Calculated properties

Task: estimate the r2SCAN+U result for NbVOF5 [I4mm, tetragonal].
Answer: formation energy -3.22 eV atom⁻¹

Task: estimate the r2SCAN+U result for BaMo(BO3)2 [P-1, triclinic].
Answer: net spin moment 0.00 μ_B/atom

Task: estimate the r2SCAN result for InN.
Answer: ρ_calc 6.83 g cm⁻³, energy above the convex hull of competing phases -70 meV per atom and electronic density of states at the Fermi level N(E_F) 0.00 per eV per atom
When it is measured, the density is 6.81 g/cm³ (wurtzite, 300 K).

Task: estimate the r2SCAN+rVV10 result for Cs2CuVS4 [Fddd].
Answer: formation energy -1.25 eV atom⁻¹

Q: What does r2SCAN give for GdAuZn2 [Fm-3m, cubic]?
A: The compression modulus is 96 GPa.

Q: What does HSE06 give for ZrIrSb [Pnma]?
A: The calculated energy band gap is 0.00 eV.
When ZrIrSb (F-43m) is measured, the optical gap is 1.9 eV (diffuse reflectance).

Task: estimate the r2SCAN result for MnAlSb2O6 [P1, triclinic] (remark: the magnetic order is undecided).
Answer: net spin moment 0.40 μ_B/atom

Q: What does HSE06 give for Tl3PaS4 [I-43m]?
A: The calculated minimum direct energy gap is 1.77 eV.

Q: What does r2SCAN give for PaNi2BC2 [I4mm]?
A: The ρ_calc is 10.06 g cm⁻³, the cohesive energy is 6.49 eV atom⁻¹ and the electronic density of states at the Fermi level N(E_F) is 0.505 per eV per atom.

Task: estimate the r2SCAN+rVV10 result for PtSe2Br6 [P-1, triclinic].
Answer: volume per atom 29.2 Å³ per atom

Q: What does PBE give for PbCl2-type CaF2?
A: The volume per atom is 12.9 Å³ per atom.
In experiments on CaF2 (Fm-3m), the volume is 13.59 Å³/atom (diffraction).

Task: estimate the HSE06 result for Lu3TaO4N2 [P2_1/c, monoclinic].
Answer: volume per atom 12.6 Å³ per atom